compound, symmetry, system, theory, remark, calculated E_gap [eV], experiment
zincblende magnesium sulfide, -, -, AM05, -, 3.4, -
Sn₃SSe₂Te₃, P3m1, -, HSE06, -, 0.0, -
Cd3Al3Bi3SeS2, Cm, on the lattice of Cd3Ga3Bi3SeS2, rVV10, -, 0.0, -
BaSnTe₂, P4/mmm, -, M08-HX, -, 3.5, -
Ta₄NbV₂, Cmmm, -, HSE06, -, 0.0, -
chalcopyrite copper indium diselenide, I-42d, "ε_[110] = +1.6%, uniaxial", PBEsol, -, 0.0, "unstrained CuInSe2 (chalcopyrite, I-42d): band gap = 1.0 eV (direct)"
SnTiO₃, P2₁/m, -, DSH, -, 3.7, "SnTiO3 (R-3): band gap = 1.82 eV (powder, diffuse reflectance)"
Pt₅Ni, P4/mmm, -, HISS, -, 0.0, -
TlAsTe₂, R3m, -, LDA, doubtful: the gap is so narrow that the bands may be crossed or inverted, 0.1, TlAsTe2 (amorphous): optical gap = 0.62 eV (300 K)
Ti₃MoCN₃, R3m, -, PBEsol, -, 0.0, -
Y₂AgSn, Amm2, -, SCAN, -, 0.0, -
ordered CdBeS₀.₅Se₁.₅, P3m1, -, PBEsol, -, 1.1, -
ordered Zr₀.₅Ti₀.₅Te₂, P2/m, -, HSE12s, -, 0.0, -
mercury telluride (HgTe), F-43m, -4.5% biaxial strain parallel to (001), LDA, -, 0.0, "unstrained HgTe (F-43m): band gap = 0 eV (a semimetal, at an unstated temperature)"
TiTa₃Si₂, Fmm2, "(001)-plane biaxial strain: +1.5%, cell clamped out of plane", MS-PBEl, -, 0.0, -
Sc₂AlN₃, Immm, at 2.5 gigapascals, evGW@r2SCAN, -, 1.9, -
Ge₂SiN₄, R3m, -, vdW-DF3-opt2, -, 2.0, -
hafnon (hafnium silicate), -, -, MN15, -, 9.0, HfSiO4 (amorphous): band gap = 6.0 eV
WVSe₃Te, P3m1, -, LDA+SOC, -, 0.0, -
ordered W₀.₇₅Mo₀.₂₅, Pm-3n, -, HSE06, -, 0.0, -
CdMoN₂, P6₃mc, in the ZnMoN₂ lattice, HSE06, doubtful, 0.3, -
Ba4PbO5, I4, -, GW (G0W0 from HSE06), -, 3.8, -
Hf₃Ta₅V₄, I4mm, -, HSE06, -, 0.0, -
Sn₂CdO₂Cl₂, C2/m, -, DD-RSH-CAM, -, 3.5, -